DFT results

InGaAsSb (R3m), neutral Ga-on-Sb antisite, 28-atom cell, from the pure elements by PBE (remark: doubtful: it includes the strain energy of another functional's geometry) → defect formation enthalpy ΔH_f 1.1 eV
scheelite-type calcium selenate, F_O defect, 1 of 16 replaced by r²SCAN → unit-cell parameter c 11.60 angstrom, average distance from the dopant atom to the nearest neighboring atom 2.207 angstrom, relative change in volume per atom 2.090 %
WMoSSe3 (Cm), sheet, 2 layers by GLLB-SC → conduction-band effective mass 0.50 m_e
HfNbCN (P4/mmm, #123), (110)-oriented surface, 6.7 Å thick film by PET-OMAD-S (machine-learned potential) → surface energy γ 1.5 J/m²
Ge3Si3N8 (P-6, #174), Va_Ge× defect, periodic cell with 42 atoms by PBE (remark: doubtful: the moment doesn't fit the electron count, so bands are partly filled on this k-mesh) → calculated width of the largest electronic gap close to E_F 2.660 eV, calculated E_gap (HOMO-LUMO) 0.000 eV
Ta2WCN2 (Amm2) by PBE → electronic DOS in a window of about ±0.2 eV centered on the Fermi energy 0.140 states/eV per atom, Voigt–Reuss–Hill shear modulus 182.3 GPa, polycrystalline Young's modulus (Hill) 458.0 GPa, Poisson's ratio ν_H in the Hill approximation 0.256, polycrystalline P-wave velocity 6.282 km s⁻¹, polycrystalline transverse sound velocity 3.596 km s⁻¹
Ge2Sn3 (C2/m, #12), Ge_Sn× defect (next to 3 Ge and 1 Sn), periodic cell with 30 atoms by r²SCAN → electronic DOS in a window of about ±0.4 eV centered on the Fermi energy 0.062 states/eV per atom
Mn6FeCu (Pm-3, #200), Fe_Cu× defect, periodic cell with 32 atoms by PBE (remark: doubtful) → average outward displacement of the defect's nearest neighbors -0.022 angstrom, maximum host-atom displacement 0.028 angstrom
scotlandite (lead sulfite), (010)-oriented surface, 10.8 Å thick film by HSE06@PBE → calculated VBM–CBM gap 4.2 eV
CuGaS2 (copper gallium sulfide) (Pmn21, #31) by PET-MAD-S 1.6 (machine-learned potential) → bulk modulus 74 GPa [measured: CuGaS2 (chalcopyrite, I-42d): bulk modulus = 94 GPa]
Sn2HfGeN4 (Cm, #8) by LDA → excess enthalpy over a mechanical mixture of Ima2 SnGeN2 and Ima2 SnHfN2 0.456 meV atom⁻¹
rutile tin dioxide, (001)-oriented surface, 8.0 Å thick film by SCAN (remark: doubtful: it includes the strain energy of another functional's geometry) → surface energy γ 2.3 J/m²
Au3AgIn (P3m1, #156), (11-20)-oriented surface, 4.6 Å thick film by PBEsol → work function 4.8 eV
spinel cadmium aluminate (Fd-3m, #227) by WC (remark: doubtful: it includes the strain energy of another functional's geometry) → ΔE_f -2.5 eV/atom [measured: formation enthalpy = -1917 kJ/mol (298 K, Kubaschewski's thermochemical tables)]
Li2RuSb2 (Cmcm, #63) by LDA → lowest Γ-point phonon frequency excluding acoustic modes (imaginary reported as negative) -46.90 cm⁻¹
WMoN2 (P3m1, #156) by SevenNet-0 (machine-learned potential) → c44 4.37 GPa
ZrTiGeSi3 (C2), (100) surface, 6.5 Å film by PBE → electronic DOS in a window of about ±0.2 eV centered on the Fermi energy 0.566 states/eV per atom
GeSiO4 (Pmn21), (100) surface, 5.5 Å film by PBEsol → electron affinity 5.0 eV
BiTaS4 (Cm, #8) by optB88-vdW (remark: doubtful) → electronic DOS in a window of about ±0.4 eV centered on the Fermi energy 0.212 states/eV per atom
Au2Ag, film with its surfaces parallel to the (0001) planes, around 14 Å thick, {111} surface in the parent cubic setting by PBEsol → work function 5.1 eV
Sn2Ge3SiN8 (C2/m, #12), Li_i× defect, periodic cell with 28 atoms by PBEsol → maximum host-atom displacement 0.308 angstrom
Li2Ag (R3m, #160), (11-20)-oriented surface, 4.4 Å thick film by PBE → electronic DOS in a window of about ±0.2 eV centered on the Fermi energy 0.466 states/eV per atom
ZrCu2Cd (Fm-3m, #225) by PBE → electronic DOS in a window of about ±0.2 eV centered on the Fermi energy 0.354 states/eV per atom, avg. Fermi velocity v_F 5.366 10⁵ m/s
WMoSi4 (Cmmm, #65), (100)-oriented surface, 6.7 Å thick film by PBE (remark: doubtful: it includes the strain energy of another functional's geometry) → surface energy γ 2.2 J/m²
SrCaTi2O6 (I-42m, #121) by MACE-MPA-0+D3(BJ) (machine-learned potential) → cell volume per atom 12 Å³/atom
Bi2SbGaTe6 (Cm, #8), 2D sheet, number of layers: 1 by LDA → calculated min. direct gap 0.658 eV
CdZnF4 (Cmmm, #65), (010)-oriented surface, 14.0 Å thick film by PBE0@PBE → calculated VBM–CBM gap 6.0 eV
In2GaAs3 (Imm2), (100) surface, 8.4 Å film by PBE → valence band maximum below the vacuum level 4.9 eV
rock-salt thallium bromide (Fm-3m, #225) by PBEsol → cell volume per atom 35 Å³/atom [measured: TlBr (Pm-3m): volume = 31.52 Å³/atom (diffraction)]
Li2HCl (R-3m), (10-10) surface, 5.8 Å film by HSE06@PBE → electron affinity 1.4 eV
IrPdGe2 (Pmc21, #26) by r²SCAN → electronic DOS in a window of about ±0.2 eV centered on the Fermi energy 0.168 states/eV per atom
ScCu3In2O6 (C2/m), N substituting for O (site 1 of 2), 1 in 18 by PBEsol → substitution energy E_sub 4.0 eV